Calculated properties

Task: estimate the r2SCAN result for a neutral Mg vacancy (site 2 of 2) in Mg2CdHg4Te7 (space group R3m) (42-atom cell).
Answer: mean outward shift of the defect site's first shell of neighbours -0.205 Å and largest shift of a host atom 0.341 Å

Task: estimate the r2SCAN result for Pd<sub>2</sub>Pt<sub>2</sub>La<sub>3</sub>Ge<sub>4</sub> (space group Immm).
Answer: density of states within about 0.4 eV of the Fermi level 0.616 states/eV per atom

Q: What does HSE06 give for a magnesium-for-calcium substitution (Mg<sub>Ca</sub>) (12-fold site) in Zn<sub>2</sub>Au<sub>2</sub>Ca<sub>3</sub>Sb<sub>4</sub> (space group P-3m1) (substituted fraction x = 1/9) (remark: doubtful: it includes the strain energy of another functional's geometry)?
A: The substitution energy is 2.27 eV.

Task: estimate the r2SCAN+D3(BJ) result for a neutral missing lead atom (V<sub>Pb</sub>) in PbLa<sub>2</sub>I<sub>2</sub> (space group P-3m1) (35-atom supercell).
Answer: mean outward shift of the defect site's first shell of neighbours 0.004 Å and largest shift of a host atom 0.064 Å

Task: estimate the HSE06 result for Al<sub>4</sub>InN<sub>5</sub> (space group I4/m).
Answer: calculated band gap 4.84 eV
As measured, Al0.8In0.2N (alloy, P63mc) has a band gap of 4.44 eV (film, in the basal plane, 300 K, spectroscopic ellipsometry).

Task: estimate the r2SCAN result for the (010) surface of In2AlSb3 (space group Imm2) (13.6 Å film).
Answer: electron affinity 3.75 eV

Task: estimate the r2SCAN result for a neutral missing scandium atom (V<sub>Sc</sub>) (next to 1 Sb and 5 Te) in Sc<sub>4</sub>SbTe<sub>3</sub> (space group Cmmm) (32-atom supercell).
Answer: density of states within about 0.4 eV of the Fermi level 0.599 states/eV per atom

Q: What does PBEsol give for a phosphorus-for-germanium substitution (P<sub>Ge</sub>) (site 4 of 12) in SnGe<sub>3</sub> (space group Cm) (substituted fraction x = 1/36)?
A: The substitution energy is 0.54 eV.

Q: What does PBEsol give for Zn<sub>2</sub>Zr<sub>3</sub>Hf<sub>3</sub>O<sub>2</sub> (space group Cm)?
A: The energy of formation is -1.24 eV/atom.

Q: What does r2SCAN give for a silver-for-copper substitution (Ag<sub>Cu</sub>) (site 1 of 2) in GaCu<sub>3</sub>Hf<sub>2</sub> (space group Fmmm) (dopant: Ag, 5.56%) (remark: doubtful: the cells may differ in a second way, such as a distortion that only some of them made, so their differences needn't come from the stated change)?
A: The density of states within about 0.4 eV of the Fermi level is 0.641 states/eV per atom.

Task: estimate the r2SCAN-L result for a neutral lanthanum interstitial (La<sub>i</sub>) in Sn<sub>2</sub>La<sub>9</sub>Mg (space group P4/mmm) (24-atom supercell).
Answer: density of states within about 0.4 eV of the Fermi level 1.173 states/eV per atom

Task: estimate the HSE06 result for a neutral hafnium interstitial (Hf<sub>i</sub>) in Zr<sub>3</sub>HfO<sub>8</sub> (space group C222) (36-atom supercell) (remark: doubtful: a label or description may not fit the structure that was computed).
Answer: largest shift of a host atom 2.602 Å

Q: What does PET-MAD-S 1.6 (machine-learned potential) give for a tungsten-for-zirconium substitution (W<sub>Zr</sub>) in AuNi<sub>2</sub>Zr<sub>2</sub> (space group P4/mbm) (substituted fraction x = 1/12)?
A: The substitution energy is 2.22 eV.

Q: What does WC give for a (001)-oriented In<sub>2</sub>Sc<sub>4</sub>O surface (space group I4/mmm) (thickness t = 22.6 Å)?
A: The work function is 3.56 eV.

Q: What does HSE06 give for BaNiSb (space group P213) (remark: doubtful: it includes the strain energy of another functional's geometry)?
A: The energy of formation is -0.72 eV/atom.

Task: estimate the PBEsol result for a (010)-oriented CaSr<sub>2</sub>P<sub>4</sub> surface (space group Fdd2) (thickness t = 8.6 Å).
Answer: surface energy 0.58 J/m2

Task: estimate the PBEsol result for Ce substituting for W in scheelite-type BaWO4 (space group I41/a) (1 in 4).
Answer: lattice constant a 5.710 Å, lattice constant c 12.32 Å, mean distance from the doped site to its 4 nearest neighbours 2.028 Å and change in volume per atom 1.829 %

Task: estimate the r2SCAN result for an aluminum-for-nickel substitution (Al<sub>Ni</sub>) in Ni<sub>3</sub>Si (space group P6<sub>3</sub>/mmc) (substituted fraction x = 1/18).
Answer: substitution energy -0.53 eV

Q: What does r2SCAN give for a (101)-oriented AlW<sub>4</sub>Nb<sub>5</sub> surface (space group P4/mmm) (thickness t = 9.5 Å)?
A: The calculated band gap is 0.00 eV.

Q: What does HSE06 give for a neutral Ir interstitial in Ba2Ir3O8 (space group C2/m) (26-atom cell) (remark: doubtful: the average over energy may be far from the value at the Fermi level itself, and can even change the other way)?
A: The density of states within about 0.4 eV of the Fermi level is 0.232 states/eV per atom.

Q: What does HSE06 give for a (10-10)-oriented Zn<sub>2</sub>Rh<sub>3</sub>Zr surface (space group P-3m1) (thickness t = 11.3 Å) (remark: doubtful: it includes the strain energy of another functional's geometry)?
A: The surface energy is 2.15 J/m2.

Q: What does OFR2 give for a neutral titanium-on-ruthenium antisite defect (Ti<sub>Ru</sub>) (next to 6 Ru, 4 Sc and 4 Ti) in Ru<sub>3</sub>Ti<sub>2</sub>Sc (space group P4/mmm) (54-atom supercell)?
A: The density of states within about 0.4 eV of the Fermi level is 0.471 states/eV per atom.

Q: What does r2SCAN+SOC give for the (110) surface of CaPb (space group P4/mmm) (10.1 Å film)?
A: The work function is 2.81 eV.

Q: What does PBEsol give for a neutral missing cobalt atom (V<sub>Co</sub>) in Sn<sub>7</sub>Co<sub>3</sub> (space group Im-3m) (Co-rich limit, 40-atom supercell)?
A: The defect formation energy is 1.28 eV.

Task: estimate the HSE06 result for a chromium-for-yttrium substitution (Cr<sub>Y</sub>) in M-type TaYO<sub>4</sub> (substituted fraction x = 1/4).
Answer: calculated widest gap near the Fermi level 4.317 eV, calculated gap between filled and empty levels 4.317 eV, net spin moment of the cell 3 μB and largest spin moment on one atom 2.877 μB
In experiments on undoped TaYO4 (C2/c), the band gap is 5.0 eV (transmittance).

Task: estimate the r2SCAN result for Bi substituting for Mn in Mg5MnS6 (space group C2/m) (1 in 4).
Answer: lattice constant a 6.396 Å, lattice constant b 11.20 Å, lattice constant c 6.408 Å, mean distance from the doped site to its 6 nearest neighbours 2.807 Å and change in volume per atom 2.471 %

Task: estimate the PBEsol result for a slab model of the (001) surface of PtCo (around 7 Å in thickness).
Answer: lattice constant a 2.673 Å, mean distance to the nearest neighbour 2.518 Å and height between the outermost atoms 5.077 Å

Q: What does LDA give for Y<sub>8</sub>CGe<sub>3</sub>Te<sub>4</sub> (space group R-3m)?
A: The calculated gap between filled and empty levels is 0.000 eV.

Q: What does r2SCAN+SOC give for a (110)-oriented AgTeF<sub>6</sub> surface (space group Fm-3m) (thickness t = 9.1 Å) (remark: doubtful: it includes the strain energy of another functional's geometry)?
A: The surface energy is 0.21 J/m2.

Task: estimate the PET-OMat-S (machine-learned potential) result for a (010)-oriented In<sub>4</sub>AsSb<sub>3</sub> surface (space group C2/m) (thickness t = 4.2 Å).
Answer: surface energy 0.26 J/m2

Q: What does HSE06 give for a zinc-for-indium substitution (Zn<sub>In</sub>) (next to 3 P and 1 Sb) in Al<sub>4</sub>In<sub>2</sub>P<sub>3</sub>Sb<sub>3</sub> (space group P3m1) (substituted fraction x = 1/8)?
A: The calculated widest gap near the Fermi level is 0.430 eV and the calculated gap between filled and empty levels is 0.000 eV.

Q: What does MACE-MPA-0 (machine-learned potential) give for a neutral missing cobalt atom (V<sub>Co</sub>) in CoTaSi (space group Pnma) (24-atom supercell, referenced to the pure elements)?
A: The defect formation energy is 2.03 eV.